How well do first-principles methods describe SmO (Fm-3m)?

### Volume
| source | value | notes |
|---|---|---|
| measured | 15.52 Å³/atom | diffraction |
| SevenNet-l3i5 (machine-learned potential) | 15.3 Å³/atom | calculated |
| LAK | 16.75 Å³/atom | calculated |
| PET-OMat-S (machine-learned potential) | 15.24 Å³/atom | calculated |
| GGA-PBE | 15.96 Å³/atom | calculated |
| GGA-PBEsol | 15.1 Å³/atom | calculated |

### Lattice constant a
| source | value | notes |
|---|---|---|
| measured | 4.943 Å | rock salt, phase prepared at high pressure |
| GGA-PBE | 5.036 Å | calculated |
| GGA-PBEsol | 4.944 Å | calculated |